First-principles data

ThCoH2 [Cmcm, no. 63] by r²SCAN → largest atomic moment 1.30 μB, magnetisation 0.24 T, size of the spin polarisation at Fermi level 55 %, lead of parallel spins over the best other order 36 meV per magnetic atom
RbBa23Co7O36(NO4) [Pm] by r2SCAN+U (remark: the magnetic order is undecided) → largest atomic moment 2.95 μB, magnetisation 0.05 T, lead of parallel spins over the best other order -1 meV per magnetic atom
Ag8Cu8AuAl15S32 [P-4] by r2SCANh → largest atomic moment 0.25 μB, magnetisation 0.02 T
LuCo4Si2 [P4_2/mnm, no. 136] by r²SCAN (remark: the magnetic order is undecided) → largest atomic moment 1.50 μB, magnetisation 0.70 T, size of the spin polarisation at Fermi level 28 %, lead of parallel spins over the best other order 0.0 meV per magnetic atom
Al3TiN4 [Pmn21] by r2SCANh → largest atomic moment 0.65 μB, magnetisation 0.00 T, lead of parallel spins over the best other order -4 meV per magnetic atom
RhPt2Cu [P4/mmm] by r²SCAN → largest atomic moment 1.11 μB, magnetisation 0.38 T, size of the spin polarisation at Fermi level 8 %, lead of parallel spins over the best other order 24 meV per magnetic atom
Zr2Fe [I4/mcm] by r²SCAN → largest atomic moment 2.27 μB, magnetisation 0.32 T, size of the spin polarisation at Fermi level 28 %, lead of parallel spins over the best other order 16 meV per magnetic atom
Na3Ni2TaO6 [C2/m, no. 12] by r2SCAN+U+rVV10 (remark: the magnetic order is undecided) → largest atomic moment 1.69 μB, magnetisation 0.37 T, lead of parallel spins over the best other order 0.0 meV per magnetic atom
LiLaC [P4/mmm, no. 123] by r2SCAN+rVV10 → largest atomic moment 0.22 μB, magnetisation 0.13 T, size of the spin polarisation at Fermi level 39 %, lead of parallel spins over the best other order 5 meV per magnetic atom
Mn4GaSe8 [F-43m, no. 216] by r2SCAN+rVV10 → largest atomic moment 3.76 μB, magnetisation 0.62 T, size of the spin polarisation at Fermi level 93 %, lead of parallel spins over the best other order 31 meV per magnetic atom
FeVW4Se12 [Pm, no. 6] by r²SCAN → largest atomic moment 1.66 μB, magnetisation 0.00 T, lead of parallel spins over the best other order -83 meV per magnetic atom
Zr4Co7Sn4 [P-43m, no. 215] by r²SCAN → largest atomic moment 1.41 μB, magnetisation 0.32 T, size of the spin polarisation at Fermi level 14 %, lead of parallel spins over the best other order 11 meV per magnetic atom
Mn15IrO48Cl16 [Pm] by HSE06+D3 → largest atomic moment 0.45 μB, magnetisation 0.02 T
FeIr8 [I4/mmm, no. 139] by r²SCAN → largest atomic moment 3.07 μB, magnetisation 0.17 T, size of the spin polarisation at Fermi level 17 %, lead of parallel spins over the best other order 103 meV per magnetic atom
MnAg3In2 [Pm] by r²SCAN → largest atomic moment 4.25 μB, magnetisation 0.00 T, size of the spin polarisation at Fermi level 0.00 %, lead of parallel spins over the best other order -9 meV per magnetic atom
TmMg2 [Cmcm, no. 63] by r²SCAN (remark: 4f moments left out; the magnetic order is undecided) → largest atomic moment 0.24 μB, magnetisation 0.05 T, size of the spin polarisation at Fermi level 31 %, lead of parallel spins over the best other order 2.3 meV per magnetic atom
LaCrSi2 [Cmcm, no. 63] by r²SCAN → largest atomic moment 3.17 μB, magnetisation 0.00 T, size of the spin polarisation at Fermi level 0.00 %, lead of parallel spins over the best other order -228 meV per magnetic atom
Ce2Si3 [Imm2] by r²SCAN → largest atomic moment 0.94 μB, magnetisation 0.00 T, size of the spin polarisation at Fermi level 0.00 %, lead of parallel spins over the best other order -10 meV per magnetic atom
GaTiV2N2 [P6_3/mmc, no. 194] by r²SCAN → largest atomic moment 0.88 μB, magnetisation 0.00 T, size of the spin polarisation at Fermi level 0.00 %, lead of parallel spins over the best other order -35 meV per magnetic atom
InCrO3 [R-3, no. 148] by r²SCAN → largest atomic moment 2.44 μB, magnetisation 0.00 T, lead of parallel spins over the best other order -2 meV per magnetic atom; vs expt.: InCrO3 (Pnma): ordered moment 2.5 μB (for Cr, at 1.5 K, by neutron diffraction, on a polycrystal)
AgCuReCl6 [R-3, no. 148] by r2SCAN+rVV10 → largest atomic moment 1.73 μB, magnetisation 0.00 T, lead of parallel spins over the best other order -21 meV per magnetic atom
B2 CoBe by r²SCAN (remark: the magnetic order is undecided) → largest atomic moment 0.51 μB, magnetisation 0.31 T, size of the spin polarisation at Fermi level 64 %, lead of parallel spins over the best other order 3.1 meV per magnetic atom
Ti13Ni6Pt12N6 [Pm-3m, no. 221] by r²SCAN → largest atomic moment 0.37 μB, magnetisation 0.04 T, size of the spin polarisation at Fermi level 10 %, lead of parallel spins over the best other order 12.4 meV per magnetic atom
KSr5Cr8P8 [Amm2] by r2SCAN+rVV10 → largest atomic moment 2.83 μB, magnetisation 0.00 T, size of the spin polarisation at Fermi level 0.00 %, lead of parallel spins over the best other order -186 meV per magnetic atom
Co3IrPd4 [P-3m1] by r²SCAN → largest atomic moment 2.19 μB, magnetisation 0.91 T, size of the spin polarisation at Fermi level 63 %, lead of parallel spins over the best other order 11 meV per magnetic atom
MgCr2N3 [P-3m1, no. 164] by r²SCAN → largest atomic moment 2.04 μB, magnetisation 0.00 T, size of the spin polarisation at Fermi level 0.00 %, lead of parallel spins over the best other order -46 meV per magnetic atom
Mn4ScN5 [P3m1] by r²SCAN → largest atomic moment 3.22 μB, magnetisation 0.00 T, size of the spin polarisation at Fermi level 0.00 %, lead of parallel spins over the best other order -179 meV per magnetic atom
EuZnIn12Se7S7 [P1, no. 1] by r2SCAN+rVV10 (remark: the magnetic order is undecided) → largest atomic moment 6.84 μB, magnetisation 0.10 T, lead of parallel spins over the best other order 0.0 meV per magnetic atom
Ti2TaO6 [C2/m, no. 12] by r2SCAN+U → largest atomic moment 0.34 μB, magnetisation 0.00 T, lead of parallel spins over the best other order -2 meV per magnetic atom
CsTi5O8 [P1, no. 1] by r²SCAN → largest atomic moment 0.66 μB, magnetisation 0.00 T, lead of parallel spins over the best other order -7 meV per magnetic atom
MnCrN2 [P4/mmm, no. 123] by r²SCAN → largest atomic moment 3.33 μB, magnetisation 0.00 T, size of the spin polarisation at Fermi level 0.00 %, lead of parallel spins over the best other order -133 meV per magnetic atom
TlUO3 [Pm-3m, no. 221] by r²SCAN → largest atomic moment 0.92 μB, magnetisation 0.00 T, lead of parallel spins over the best other order -14 meV per magnetic atom